Crystal & Symmetry & System & Theory & Remark & Static dielectric constant & experiment \\
\hline
AlAs2Ga4P3 & R3m & +3% (10-10) biaxial strain & PBEsol & doubtful & 14.1 & - \\
Al2O4Zn spinel & - & - & PBEsol & - & 9.0 & static permittivity = 8.5 (microwave dielectric measurement) \\